- WNi2 (space group Immm): GAM V/N 12.3 Å³/atom
- monoclinic Li2ThGeSe4 (space group P2/m, no. 10): PET-MAD-S 1.6 (machine-learned potential) V/N 23.4 Å³/atom
- orthorhombic NbWS4 (space group Amm2, no. 38): rVV10 V/N 19.4 Å³/atom
- Cu2In3 (space group P-3m1): HSE06 V/N 19.7 Å³/atom
- rhombohedral gallia (space group R-3, no. 148), at p = 9 GPa: PET-OMat-S+D3(BJ) (machine-learned potential) V/N 9.9 Å³/atom; vs measured: Ga2O3 (C2/m) at ambient pressure: volume 10.44 Å³/atom (273 K, diffraction)
- Al5P4Sb (space group Cm): r2SCAN V/N 22.1 Å³/atom
- wurtzite ZnO (space group P63mc): LDA V/N 11.4 Å³/atom; vs measured: volume 11.90 Å³/atom (293 K, diffraction)
- trigonal La3GeTe2 (space group P-3m1, no. 164): WC V/N 32.1 Å³/atom
- Ge5Si3 (space group Cm), +1% biaxial strain in the (010) plane: PET-OMat-S (machine-learned potential) V/N 22.7 Å³/atom
- tetragonal SrPdP (space group I4_1md, no. 109), uniaxial strain ε = -1% along [100]: HSE12 V/N 21.4 Å³/atom
- monoclinic Ca2La2O2S3 (space group C2/m, no. 12): r2SCAN V/N 23.4 Å³/atom
- Zr5Sn3O16 (space group P1): MACE-MPA-0 (machine-learned potential) V/N 11.6 Å³/atom
- monoclinic Ca2HfTaSb4 (space group P2/m, no. 10): HSE06 V/N 26.8 Å³/atom
- hexagonal nickel carbodiimide (space group P-6m2, no. 187): BEEF-vdW V/N 10.2 Å³/atom; vs measured: NiCN2 (P63/mmc): volume 9.98 Å³/atom (293 K, diffraction)
- cubic Gd3YO (space group Pm-3m, no. 221), at p = 0.5 GPa: PBEsol V/N 23.4 Å³/atom
- tetragonal Cd2GeTe4 (space group I-4, no. 82): PBEsol V/N 31.9 Å³/atom
- orthorhombic BaMg2O3 (space group Immm, no. 71), at p = 8 GPa: PET-OMAD-S (machine-learned potential) V/N 12.4 Å³/atom
- tetragonal HfZrRu2P2 (space group P-4m2, no. 115): PBEsol V/N 17.2 Å³/atom
- KCs4CuO2Se (space group P4/mmm): r2SCAN V/N 34.6 Å³/atom
- orthorhombic aluminium niobate (space group Cmmm, no. 65), uniaxial strain ε = -3% along [100]: LDA V/N 9.8 Å³/atom
- monoclinic Cs3KAu2As2 (space group Pm, no. 6): PBEsol V/N 33.8 Å³/atom
- Cu2Co2PtNi (space group P4/mmm), +0.5% biaxial strain in the (001) plane: SevenNet-l3i5 (machine-learned potential) V/N 12.2 Å³/atom
- SnGe4 (space group Imma): PET-OMat-S (machine-learned potential) V/N 26.4 Å³/atom
- Al2Ga2SiO8 (space group C2/m): MACE-MPA-0 (machine-learned potential) V/N 10.2 Å³/atom